First-principles data

[LDA] ZnTe (space group F-43m): volume per atom = 27 Å³ per atom; vs measured: volume 28.08 Å³/atom (diffraction)
[PBE] GeMgN₂ (space group P3m1, #156), (11-20) face, 8.1 Å thin film: average nearest-neighbour interatomic distance = 1.879 angstrom, geometric slab thickness excluding atomic radii = 6.948 angstrom, smallest interatomic separation = 1.756 angstrom
[PBEsol] SnC (space group P3m1), Sb substituting for Sn (site 1 of 5), 1 in 15: unit-cell parameter a = 3.567 angstrom, lattice constant c = 14.54 angstrom, average of the 4 shortest interatomic distances from the doping site = 2.163 angstrom, change in average atomic volume = 0.665 %
[MACE-MPA-0 (machine-learned potential)] Pd2Cd3HgAl2 (space group Pm): volume per atom = 20 Å³ per atom
[rev-vdW-DF2] H2CoO2 (space group P-3m1), sheet, 2 layers: cleavage energy E_cl = 0.5 J/m2
[PBEsol] MgZnO2 (space group P3m1): bulk modulus = 131 GPa
[LDA] S₁₆Si₄SnTi₃ (space group I-4m2, #119): volume per atom = 21 Å³ per atom
[PW91] NiPtRu₂ (space group C2/m, #12), (010) face, 8.1 Å thin film: near-Fermi-level density of states (DOS, window half-width ≈ 0.2 eV) = 1.690 states/eV per atom